crystal & symmetry & expt. & theory & bulk modulus B$_{0}$ [GPa] \\
\hline
hexagonal titanium aluminum nitride (Ti$_{2}$AlN) & P6$_{3}$/mmc & bulk modulus 169 GPa (powder, synchrotron X-ray diffraction in a diamond anvil cell to about 50 GPa) & PBE0 & 178 \\
ZrB12 & Fm-3m & bulk modulus 234 GPa (from elastic constants measured at low temperature) & LAK & 240 \\
LaB6 & Pm-3m & bulk modulus 163.2 GPa (single crystal, 300 K, derived from measured elastic constants, sound velocity) & revTPSS & 180 \\
B1 LiCl & - & bulk modulus 29.8 GPa & rVV10 & 36 \\
cubic iron chromium oxide (FeCr$_{2}$O$_{4}$) & Fd$\bar{3}$m & bulk modulus 203.3 GPa (chromite, spinel, single crystal, 298 K, adiabatic) & r2SCAN+U, Reuss's bound at 300 K & 187 \\
triclinic NaSi$_{3}$BO$_{8}$ & P$\bar{1}$ & bulk modulus 69.8 GPa (triclinic feldspar, B ordered in T1o, single crystal, 300 K, high-pressure single-crystal X-ray diffraction) & r2SCAN, Reuss's bound at 300 K & 67 \\
Nb$_{2}$AlC MAX phase & P6$_{3}$/mmc & bulk modulus 165 GPa (polycrystal, ultrasonic speeds of sound) & DFT (LDA) & 192 \\
monoclinic Cu2GeS3 & Cc & - & vdW-DF3-opt2 & 77 \\